First-principles data

B (space group Pnnm); DFT-HSE06; calculated electronic band gap: 2.21 eV [experiment: band gap 2.1 eV (near-infrared and optical absorption edge)]
Sr₂Y₂Sn₂S (space group I4/mmm); DFT-HSE06; calculated band gap with SOC: 0.00 eV